r²SCAN run on ZrIn₃ in I4/mmm finished: average volume per atom = 22.4 A^3/atom
r2SCAN+rVV10 run on AgZnBi in C2/m finished: average volume per atom = 22.2 A^3/atom
r2SCAN+U run on Ru₀.₅Cr₀.₅O₂ in P4₂/mnm, random solid solution finished: average volume per atom = 10.1 A^3/atom
r²SCAN run on Ir₀.₇₅Ge₀.₂₅O₂ in P4₂/mnm, random solid solution (remark: Its Ir was calculated without spin, though such an ion may have a moment. In our three tests the state with spin was the lower, so these values may be a wrong state's) finished: average volume per atom = 10.3 A^3/atom
r²SCAN run on LaGdO₃ in P3̄m1, random solid solution finished: average volume per atom = 15.3 A^3/atom
r²SCAN run on ZnGe₀.₂₅Sn₀.₇₅P₂ in I4̄2d, random solid solution finished: average volume per atom = 21.9 A^3/atom
r²SCAN run on AgGa0.1In0.9O2 in R-3m, random alloy finished: average volume per atom = 14.4 A^3/atom
r²SCAN run on Cu2ZnSi0.25Sn0.75S4 in Pmn21, random alloy finished: average volume per atom = 19.3 A^3/atom
r2SCAN+rVV10 run on Cd0.875Ti0.125S in P63mc, random alloy finished: average volume per atom = 24.8 A^3/atom
r²SCAN run on Sc₁.₅Y₀.₅Si₂O₇ in C2/m, random solid solution finished: average volume per atom = 11.8 A^3/atom
r²SCAN run on Ba₃Al₂N₄ in Pnna finished: average volume per atom = 17.7 A^3/atom
r2SCAN+rVV10 run on ZnSnAsP in I4̄2d, random solid solution finished: average volume per atom = 23.6 A^3/atom
r²SCAN run on Ti₅Se₈ in C2/m finished: average volume per atom = 21.0 A^3/atom
r²SCAN run on Ca₀.₃₅Ba₀.₆₅WO₄ in C2/c, random solid solution finished: average volume per atom = 15.5 A^3/atom
r2SCAN+U+rVV10 run on Mn3Cl7F in Cm finished: average volume per atom = 21.7 A^3/atom
r2SCAN+rVV10 run on HgPSe₂S in P1̄ finished: average volume per atom = 25.6 A^3/atom
r2SCAN+rVV10 run on Zn₀.₃₇₅Cd₀.₆₂₅GeAs₂ in I4̄2d, random solid solution finished: average volume per atom = 23.9 A^3/atom
r²SCAN run on AgZn₂InS₄ in I4̄2m finished: average volume per atom = 21.9 A^3/atom
r²SCAN run on Mg₀.₅Hf₀.₅B₂ in P6/mmm, random solid solution finished: average volume per atom = 9.8 A^3/atom
r²SCAN run on orthorhombic Cu₂GeSe₃ finished: average volume per atom = 21.6 A^3/atom; vs measured: Cu2GeSe3 (Cc): volume 21.48 Å³/atom (293 K, diffraction)
r²SCAN run on Pt₀.₅Ir₀.₅Ge in Pnma, random solid solution finished: average volume per atom = 15.9 A^3/atom
r²SCAN run on iridarsenite (IrAs₂) in P2₁/c finished: average volume per atom = 17.6 A^3/atom; vs measured: volume 17.34 Å³/atom (diffraction)
r²SCAN run on Hf2Ge0.5Ni0.5 in I4/mcm, random alloy finished: average volume per atom = 18.6 A^3/atom
r2SCAN+rVV10 run on Sr3Ga2 in I4/mmm finished: average volume per atom = 33.7 A^3/atom
r2SCAN+rVV10 run on Sn3O4 in P21/c finished: average volume per atom = 16.1 A^3/atom
r²SCAN run on Ti₅Te in Cmmm finished: average volume per atom = 17.8 A^3/atom
r2SCAN+rVV10 run on ZrBr in R3̄m finished: average volume per atom = 25.1 A^3/atom; vs measured: volume 24.86 Å³/atom (diffraction)
r²SCAN run on scheelite-type CaMoO₄ finished: average volume per atom = 12.9 A^3/atom; vs measured: volume 12.98 Å³/atom (diffraction)
r²SCAN run on 6H-perovskite Ba₃BiIr₂O₉ finished: average volume per atom = 15.1 A^3/atom; vs measured: volume 15.18 Å³/atom (diffraction)
r2SCAN+rVV10 run on AgCuAl₂Te₄ in I4̄ finished: average volume per atom = 28.6 A^3/atom
r2SCAN+U run on YMn₀.₅V₀.₅O₃ in Pnma, random solid solution finished: average volume per atom = 11.3 A^3/atom
r²SCAN run on Nb₁.₅Ta₀.₅Se₃ in P2₁/m, random solid solution finished: average volume per atom = 20.7 A^3/atom